ScNbO$_4$ (scandium orthoniobate) [No. 30]
functional: LDA
remark: doubtful
hole conductivity effective mass (directional harmonic mean): 2.849 m₀

TiPtCu [No. 129], on the lattice of TiPtAu
functional: N12
mean density of states in a window of roughly ±0.2 eV centred on E$_F$: 0.487 states/eV per atom

Hg$_6$Se$_4$TeS [No. 8]
functional: HSE06
theoretical bandgap: 0.00 eV

Sc4PdNi2Cu [R-3m]
functional: HSE12s
mean density of states in a window of roughly ±0.2 eV centred on E$_F$: 0.503 states/eV per atom

InNbO4 [P2/c], +4.5% shear strain between [100] and [010]
functional: PBEsol
theoretical bandgap: 3.24 eV

B$_5$N$_3$As$_2$ [No. 44]
functional: GFN1-xTB (tight binding)
theoretical bandgap: 1.37 eV

B$_3$N$_2$P [No. 119], at 6 GPa
functional: PBEsol
remark: without LO-TO splitting
highest Γ-point phonon frequency: 1055 cm-1

Ti$_2$CN$_4$ [No. 164], on the lattice of Hf2CN4
functional: BEEF-vdW
theoretical direct gap E$_g$,dir: 1.239 eV

Hf$_2$Ge [No. 140], -2% biaxial strain in the (001) plane
functional: r²SCAN+SOC
average volume per atom: 18.6 A^3/atom

Li2ZnSiS4 [I-4]
functional: PBEsol
remark: without LO-TO splitting
highest Γ-point phonon frequency: 506 cm-1

CaCu$_2$ [No. 74]
functional: SG4
remark: without LO-TO splitting
highest Γ-point phonon frequency: 219 cm-1

Co2RhAl3 [Cmmm], on the lattice of Ru2RhAl3
functional: PET-OMat-S (machine-learned potential)
remark: without LO-TO splitting
highest Γ-point phonon frequency: 310 cm-1

SrInFeF6 [P3m1]
functional: SevenNet-0 (machine-learned potential)
C$_{44}$: 4.23 GPa
ν$_{VRH}$: 0.410

BaAuZn2Ga [Imm2]
functional: r2SCAN
heat of formation: -0.42 eV/atom

Sr2CaSb2 [Cmc21]
functional: r2SCAN
heat of formation: -1.24 eV/atom

Sc$_4$ZrRh [No. 123]
functional: r2SCAN
theoretical bandgap: 0.00 eV

Zr$_4$LiCu [No. 65]
functional: PET-OMat-S (machine-learned potential)
average volume per atom: 19.9 A^3/atom

NbS (niobium(II) sulfide) [No. 187], +2% biaxial strain in the (10-10) plane
functional: N12-SX
average volume per atom: 15.5 A^3/atom
expt.: unstrained NbS (P-6m2): volume 15.55 Å³/atom (diffraction)

YCu$_3$Al$_2$ [No. 65]
functional: SCAN
remark: doubtful: it includes the strain energy of another functional's geometry
heat of formation: -0.51 eV/atom

ScRhNiCu [No. 216]
functional: LAK
average volume per atom: 14.6 A^3/atom

Al6P5As [C222], +0.8% uniaxial strain along [010]
functional: DD-r²SCANH
theoretical bandgap: 2.34 eV

MgPt3O6 [Cmmm]
functional: MN15
theoretical direct gap E$_g$,dir: 3.348 eV

TiTe2 [Fd-3m]
functional: BLYP
remark: without LO-TO splitting
highest Γ-point phonon frequency: 214 cm-1

CaAg$_2$Se$_2$ [No. 164]
functional: LDA
average volume per atom: 21.3 A^3/atom